We ran MN12-SX on Pd2Cl5F3 (Cm) and found that its calculated band gap is 1.73 eV.
We ran PBEsol on Mo2 Ta3 (I4/mmm) and found that its density of states within about 0.2 eV of the Fermi level is 0.820 states/eV per atom, its shear modulus (Hill average) is 72.00 GPa, its Young's modulus (Hill average) is 196.1 GPa, its elastic constant C11 is 380.2 GPa, its elastic constant C12 is 158.4 GPa and its elastic constant C13 is 171.6 GPa.
We ran r2SCAN on Ge1 O4 Si1 (P1) ((100)-plane biaxial strain: +1%, cell clamped out of plane) and found that its lowest optical phonon at the zone centre (negative if imaginary) is 62.86 cm⁻¹, its mean electronic relative permittivity is 2.611 and its long-wavelength refractive index (mean over directions) is 1.616.
We ran RS-DDH on He (Pm-3n) and found that its calculated band gap is 24.20 eV.
When P2 Sn1 (Pa-3) is calculated with r2SCAN, the density is 4.745 g/cm³, the mean distance to the nearest neighbour is 2.323 Å, the lattice constant a is 6.324 Å and the mean distance from P to its nearest neighbour is 2.140 Å.
Experiment gives HfO2 (phase not stated) a band gap of 5.6 eV (approximate, gate dielectric). We ran HSE06 on anatase hafnia and found that its calculated band gap is 6.08 eV.
When gray tin (tin) (-0.5% (110) biaxial strain) is calculated with LAK, the density of states within about 0.2 eV of the Fermi level is 0.034 states/eV per atom, the energy relative to the unstrained cell is 0.471 meV/atom and the mean in-plane stress, positive in tension is -0.404 GPa.
We ran PBEsol on Ba1 Mg1 Sr2 (P4/mmm) (same cell size and shape as BaSr2Zn) and found that its resistivity from phonons at 300 K (in the basal plane) is 51.67 μΩ cm, its resistivity from phonons at 300 K (along c) is 74.11 μΩ cm, its electron-phonon coupling constant λ is 0.456 and its electrons' mean free path at 300 K is 3.994 nm.
We ran PBEsol on chalcopyrite silver aluminum telluride (+1.6% axial strain along [110] at fixed cross-section) (remark: without LO-TO splitting) and found that its top optical phonon is 304 cm-1.
When Br3 Cl1 O1 Tl1 V1 (P1) is calculated with rVV10, the energy of formation is -1.39 eV/atom.
Experimentally, NaTaO3 (perovskite, Pnma) has a band gap of 4.0 eV (approximate). When NaTaO3 (Cmmm) is calculated with HSE06, the calculated band gap is 3.79 eV.
Experiment gives unstrained SnS2 (4-layer polytype, P63mc) a band gap of 2.22 eV (optical absorption). We ran GW (G₀W₀@r2SCAN) on 4H-tin disulfide (shear strain of +1.8% between the [0001] and [1-100] directions) and found that its calculated band gap is 2.51 eV.
We ran PBEsol on YInGe2O7 (C2) (+2% biaxial strain in the (001) plane) and found that its energy relative to the unstrained cell is 5.662 meV/atom and its mean in-plane stress, positive in tension is 3.355 GPa.
When Al4 As1 Sb3 (I-42m) is calculated with r2SCAN, the volume is 27.6 Å³/atom.
We ran vdW-DF2 on Hf1 Mn1 O3 (R-3) (remark: doubtful) and found that its hole mass (harmonic mean over directions) is 3.986 m_e.
We ran LDA on Br2 O2 Sc1 V1 (Pmm2) and found that its density of states within about 0.4 eV of the Fermi level is 0.478 states/eV per atom, its spin polarisation near the Fermi level is 99.98 % and its largest spin moment on one atom is 2.108 μB.
We ran HSE06 on Hf1 N1 Ta2 (P4/nmm) and found that its energy of formation is -0.87 eV/atom.
We ran SG4 on MoPt2-type VPt2 (Immm) and found that its lowest optical phonon at the zone centre (negative if imaginary) is 111.6 cm⁻¹.
When LuCu2 (Fd-3m) is calculated with PBEsol, the energy of formation is -0.20 eV/atom.
We ran r2SCAN+D3(BJ)-ATM on Mg1 S4 Sr1 (I222) and found that its energy of formation is -1.35 eV/atom.
We ran HSE06 on TiMo2Mn (F-43m) (on the lattice of WMo2Mn) and found that its lowest optical phonon at the zone centre (negative if imaginary) is 204.8 cm⁻¹.
When Al4 P3 Sb1 (Pmm2) is calculated with PBEsol, the calculated band gap is 0.36 eV.
We ran r2SCAN on TaNb2Mn3Co3Ga3 (Imm2) and found that its calculated band gap is 0.19 eV.
When In7PAs6 (R3m) (at 6 GPa) is calculated with HISS+SOC, the calculated smallest direct gap is 1.275 eV.